{"formula": "In3Ga4P6As", "sg": "R3m, No. 160", "case": "ε_biax = +1.5% in the (0001) plane", "xc": "r²SCAN", "lowest zone-center optical phonon frequency (negative if imaginary) [cm-1]": 36.17}
{"formula": "Hg3ZnS3Se", "sg": "Pm", "xc": "r²SCAN", "largest normal-mode wavenumber at the simulation cell's Brillouin-zone center [cm-1]": 300.4}
{"formula": "Zr2Si", "sg": "I4/mcm, No. 140", "xc": "MACE-MPA-0 (machine-learned potential)", "volume per atom [Å³ per atom]": 19, "observed": "volume 19.29 Å³/atom (diffraction)"}
{"formula": "BeZn4S4Te", "sg": "R3m, No. 160", "case": "-2.4% strain applied along the [11-20] axis", "xc": "HSE", "computed VBM–CBM gap [eV]": 0.9}
{"formula": "HgPb2I2Cl2", "sg": "Cm", "xc": "HISS", "remark": "doubtful: the cell and its end members may not have kept one structure", "energy of mixing ΔE_mix (reference states: HgPb2Cl4 and HgPb2I4, both in space group C2/m) [meV atom⁻¹]": 9.160}
{"formula": "InAl3N2As2", "sg": "P3m1, No. 156", "case": "in the GaAl3N2As2 lattice", "xc": "GGA-PBEsol", "lowest zone-center optical phonon frequency (negative if imaginary) [cm-1]": 38.45}
{"formula": "LiAgAl2Se4", "sg": "I-42m, No. 121", "case": "strained +1.8% in shear between [110] and [001]", "xc": "r²SCAN", "lowest zone-center optical phonon frequency (negative if imaginary) [cm-1]": 56.30, "⟨ε_∞⟩": 5.278, "orientationally averaged refractive index in the long-wavelength limit": 2.297}
{"formula": "AgF2", "sg": "P21/c", "case": "+1% biaxial strain in the (001) plane", "xc": "HSE", "computed VBM–CBM gap [eV]": 0.0, "observed": "unstrained AgF2 (alpha-AgF2, Pbca): band gap 2.2 eV (ceramic, spectroscopic ellipsometry)"}
{"formula": "Nb3In", "sg": "Cmcm, No. 63", "xc": "HSE", "computed VBM–CBM gap [eV]": 0.0, "observed": "Nb3In (Pm-3n): band gap 0 eV (a metal, no gap)"}
{"formula": "CuBr3", "sg": "R-3m, No. 166", "xc": "HSE", "remark": "without LO-TO splitting", "highest Γ-point phonon frequency [cm-1]": 190}
{"formula": "Sc2Ag3", "sg": "I4/mmm, No. 139", "case": "5 GPa", "xc": "r²SCAN", "lowest zone-center optical phonon frequency (negative if imaginary) [cm-1]": 98.08}
{"formula": "YScIn2N4", "sg": "I-4m2", "case": "+1.5% biaxial strain in the (001) plane", "xc": "PBEsol on HSE06 bands+SOC", "electron mobility (directional average, 300 K) [cm²/(V s)]": 432.9, "average in-plane electron mobility at 300 K (strain plane) [cm²/(V s)]": 353.1, "cross-plane electron mobility (normal to the strained plane, 300 K) [cm²/(V s)]": 592.3, "average hole mobility in the strained plane at 300 K [cm²/(V s)]": 24.64, "out-of-plane hole mobility at 300 K (normal to the strain plane) [cm²/(V s)]": 77.52}